Within RPBE+D3, a sheet of barium tetrafluorostannate in P4/nmm (1 layer) is found to have an ionization energy of 5.47 eV. A sheet of rucklidgeite (PbBi2Te4) in R-3m (2 layers) was studied in optB86b-vdW, where its mean electron effective mass equals 0.09 m_e. A 2D slab of Tl$_{2}$O in R$\bar{3}$m (1 layer) was studied in SevenNet-l3i5+D3(BJ) (machine-learned potential), where its formation energy equals -0.52 eV/atom. Within PBEsol, the (11-20) surface of Pb5S2Se2Te in R-3m (6.5 Å film) is found to have a surface energy of 0.57 J/m2. ordered YSc$_{1.5}$Al$_{0.5}$N$_{3}$(010) surface in C2/m (14.6 Å film) was studied in PBE, where its calculated smallest direct gap equals 0.521 eV. Within PBE, Pb$_{4}$SnSeTe$_{4}$ in Imm2 is found to have a volume of 33.9 Å³/atom. Within optB88-vdW, LaYO$_{3}$(11$\bar{2}$0) surface in P3m1 (3.8 Å film) is found to have an ionization energy of 4.58 eV. Within PBEsol, the (11-20) surface of GaBNSb in R3m (3.5 Å film) is found to have an ionization energy of 4.91 eV. Within PBEsol, a neutral C vacancy (site 2 of 6) in Ti2Ta2NbVC6 in Amm2 (24-atom cell, from the pure elements) (remark: doubtful: it relaxed to a cell whose proportions differ from the given one's by over 8%) is found to have a formation energy of 0.14 eV. In$_{2}$GaAs$_{2}$Sb in Cm was studied in PET-OMat-S+D3(BJ) (machine-learned potential), where its bulk modulus equals 52 GPa. Within PET-OMat-S (machine-learned potential), PtPdNi$_{2}$Ge$_{4}$ in Pm is found to have a formation energy of -0.37 eV/atom. Within PBEsol, ordered Al$_{0.375}$In$_{0.125}$Ga$_{0.5}$As in R3m is found to have a formation energy of -0.33 eV/atom. ordered In$_{0.5}$Ga$_{0.5}$Se in Cm was studied in HSE03, where its calculated smallest direct gap equals 1.085 eV. Within PBE+D3, CuAg$_{2}$TeS$_{3}$I in Cm (remark: doubtful: it includes the strain energy of another functional's geometry) is found to have a formation energy of -0.16 eV/atom. Mg$_{2}$ZnO$_{3}$(010) surface in Immm (4.2 Å film) was studied in LDA, where its ionization energy equals 5.33 eV. A 2D slab of PbSe in Cmcm (2 layers) was studied in LDA, where its calculated band gap equals 0.99 eV. In experiments on bulk PbSe (phase not stated), the band gap is 0.27 eV (bulk). A neutral Mo vacancy ($\mathrm{V_{Mo}}$) (site 2 of 2) in WMo$_{2}$S$_{6}$ in Cm (27-atom cell) was studied in PBE+D3(BJ), where its mean outward shift of the defect site's first shell of neighbours equals -0.008 Å and its largest shift of a host atom equals 0.080 Å. FePt2Ni in Pmmm was studied in PET-OMat-S (machine-learned potential), where its shear modulus (Hill average) equals 114.2 GPa, its Young's modulus (Hill average) equals 286.1 GPa, its Poisson's ratio (Hill average) equals 0.252, its longitudinal speed of sound in a polycrystal equals 4.653 km/s, its transverse speed of sound in a polycrystal equals 2.679 km/s and its elastic Debye temperature equals 375.1 K. Within LAK, neutral H at an interstitial site ($\mathrm{H_{i}}$) in GeSi$_{2}$N$_{4}$ in P2$_{1}$/m (28-atom cell) (remark: doubtful) is found to have a net spin moment of the cell of 1 μB. ordered Sn$_{0.25}$Si$_{0.75}$(001) surface in Cmcm (8.0 Å film, hydrogen-capped) was studied in GLLB-SC, where its calculated band gap equals 1.87 eV. Within r2SCAN, ordered WGe$_{0.5}$Si$_{1.5}$(010) surface in Amm2 (4.6 Å film) is found to have a work function of 4.55 eV. Within PBE, MoAu in R$\bar{3}$m is found to have a lattice constant a of 4.570 Å, a lattice constant c of 2.800 Å, a density of 14.41 g/cm³, a mean distance to the nearest neighbour of 2.799 Å, a mean distance from Mo to its 8 nearest neighbours of 2.799 Å and a mean distance from Au to its 8 nearest neighbours of 2.799 Å. The (100) surface of PdNiGe2 in Pmn21 (3.5 Å film) was studied in LDA, where its density of states within about 0.2 eV of the Fermi level equals 0.649 states/eV per atom. ZnF2 in P6222 was studied in PBEsol, where its volume equals 22.3 Å³/atom. When ZnF2 (P42/mnm) is measured, the volume is 11.56 Å³/atom (diffraction). Within PET-OMAD-S (machine-learned potential), a neutral Cd vacancy ($\mathrm{V_{Cd}}$) (3-fold site) in RbCd$_{4}$As$_{3}$ in R$\bar{3}$m (32-atom cell, from the pure elements) is found to have a formation energy of 1.87 eV. Neutral O at an interstitial site ($\mathrm{O_{i}}$) in Cu in Fm$\bar{3}$m (27-atom cell) was studied in PBE+U, where its density of states within about 0.4 eV of the Fermi level equals 0.215 states/eV per atom. Ta$_{2}$O$_{5}$(010) surface in Cmmm (6.5 Å film) was studied in HSE03, where its ionization energy equals 6.48 eV. A Pd-on-Cu substitution ($\mathrm{Pd_{Cu}}$) (12-fold site) in Cu$_{2}$Sb in P4/nmm (1 in 16) was studied in PBE, where its density of states within about 0.4 eV of the Fermi level equals 0.320 states/eV per atom. Within PBE+D3(BJ), TiSnF$_{8}$ in Cmmm is found to have a static dielectric constant of 18.9. Within r2SCAN, wurtzite GaN(10$\bar{1}$0) surface (11.0 Å film) (remark: doubtful: it includes the strain energy of another functional's geometry) is found to have a surface energy of 2.03 J/m2. Within r2SCAN+rVV10, a P-on-Si substitution ($\mathrm{P_{Si}}$) (next to 4 Si) in GeSi$_{2}$ in P3m1 (1 in 36) is found to have a calculated widest gap near the Fermi level of 0.639 eV and a calculated gap between filled and empty levels of 0.000 eV. Within PBEsol, ZrSeTe in P$\bar{6}$m2 (remark: doubtful: the average over energy may be far from the value at the Fermi level itself, and can even change the other way) is found to have a density of states within about 0.4 eV of the Fermi level of 0.557 states/eV per atom.